First-principles data

PW91 run on In7Te10 (No. 155) finished: calculated widest gap near the Fermi level = 0.910 eV, calculated gap between filled and empty levels = 0.910 eV
MACE-MPA-0+D3(BJ) (machine-learned potential) run on alpha-gallium sesquioxide (No. 167) finished: volume = 9.8 Å³/atom [experiment: Ga2O3 (C2/m): volume 10.44 Å³/atom (273 K, diffraction)]
HSE06@PBE run on La2SeO6 (No. 15) finished: calculated band gap = 5.15 eV
mBJ run on In5AlN6 (P3m1) finished: calculated widest gap near the Fermi level = 1.069 eV, calculated gap between filled and empty levels = 1.069 eV
revPBE run on ordered Cd0.5Hg0.5S (No. 156), neutral point defect V_{Hg} (site 2 of 3), calculated in a cell of 36 atoms (remark: doubtful: the moment doesn't fit the electron count, so bands are partly filled on this k-mesh) finished: net spin moment of the cell = 0.562 μB, largest spin moment on one atom = 0.087 μB
rev-vdW-DF2 run on (110) Zr4TaC5 surface (No. 139), slab thickness = 6.9 Å finished: calculated band gap = 0.00 eV
PBE+D3(BJ) run on ordered WS0.5Se1.5 (No. 156), neutral point defect Li_{i}, 24-atom simulation cell, with respect to the elemental phases finished: formation energy = -0.33 eV
PBE+D3(BJ) run on TiPd2Te4Se2 (No. 156), point defect P_{Te} (site 1 of 4), 1 of 16 replaced finished: density of states within about 0.4 eV of the Fermi level = 0.464 states/eV per atom
vdW-DF-C09 run on BiVC2 (P3m1), sheet, 1 layer (remark: doubtful) finished: work function = 4.31 eV
r2SCAN+rVV10 run on elemental chromium (Cr) (No. 229), (111) surface plane, slab thickness = 7.3 Å finished: surface energy = 4.09 J/m2 [experiment: Cr (Im-3m): mean surface energy 2.3 J/m² (at the melting point)]
DFT (PBEsol) run on (10-11) OsPt4 surface (No. 166), slab thickness = 9.5 Å finished: calculated band gap = 0.00 eV
DFT (PBEsol) run on chalcopyrite silver thioaluminate (No. 122) finished: calculated band gap = 1.83 eV [experiment: band gap 3.13 eV (single crystal, room-temperature gap)]